{"formula": "Cs3Te2S", "sg": "P-62m", "xc": "r²SCAN+rVV10", "E_f [eV per atom]": -1.08}
{"formula": "Zr2Te", "sg": "C2/m", "xc": "DFT (r2SCAN)", "E_f [eV per atom]": -0.65}
{"formula": "K2NaAsI6", "sg": "R3", "xc": "r²SCAN+rVV10", "E_f [eV per atom]": -1.00}
{"formula": "La5AgSe8", "sg": "I-4", "xc": "r²SCAN+rVV10", "E_f [eV per atom]": -2.11}
{"formula": "VFePt2", "sg": "Pmmn", "xc": "DFT (r2SCAN)", "E_f [eV per atom]": -0.55}
{"formula": "Sc5Au4Zn", "sg": "P4/mmm", "xc": "DFT (r2SCAN)", "E_f [eV per atom]": -0.77}
{"formula": "Y2Pd5Au", "sg": "Pbam", "xc": "DFT (r2SCAN)", "E_f [eV per atom]": -0.91}
{"formula": "NaSr2", "sg": "I4/mmm", "xc": "DFT (r2SCAN)", "E_f [eV per atom]": 0.01}
{"formula": "RhPdZn6", "sg": "Fmmm", "xc": "DFT (r2SCAN)", "E_f [eV per atom]": -0.29}
{"formula": "LaFeSi2", "sg": "R-3m", "xc": "DFT (r2SCAN)", "E_f [eV per atom]": -0.54}
{"formula": "CsC3N3Se3", "sg": "C2/c", "xc": "r²SCAN+rVV10", "E_f [eV per atom]": 0.12}
{"formula": "Rb2PbUTe4", "sg": "P2/m", "xc": "r²SCAN+rVV10", "E_f [eV per atom]": -1.05}
{"formula": "AgIn5Te8", "sg": "C2", "measured": "AgIn5Te8 (P-42m): formation enthalpy -507.1 kJ/mol (powder, 298 K, solid-state EMF at 420-489 K)", "xc": "r²SCAN+rVV10", "E_f [eV per atom]": -0.40}
{"formula": "CuAlI2Cl2", "sg": "C2", "xc": "r²SCAN+rVV10", "E_f [eV per atom]": -0.99}
{"formula": "Zr3CuAl3Ge2", "sg": "P-62m", "xc": "DFT (r2SCAN)", "E_f [eV per atom]": -0.65}
{"formula": "KBa2CrCl8", "sg": "P-1", "xc": "r²SCAN+U+rVV10", "E_f [eV per atom]": -2.28}